ReO3-type tungstic oxide, -0.75% biaxial strain parallel to (110) / rVV10 / theoretical bandgap energy: 0.6 eV [experiment: unstrained WO3 (P21/c): band gap 2.7 eV]
PtS2, sheet, +1% biaxial strain in its plane / DFT-r2SCAN (remark: doubtful: the k-points may have missed a band edge, or a crossing of bands) / electron effective mass: 0.38 m_e
InTe (P63/mmc) / PBEsol+D3(BJ) / bulk modulus K: 30 GPa [experiment: InTe (I4/mcm): bulk modulus 28.7 GPa (high-pressure diffraction)]
Sn2GeSiO8 (Cmm2, No. 35), +1.5% biaxial strain parallel to (010) / DFT-PBE (remark: without LO-TO splitting) / ω_max(Γ): 766 1/cm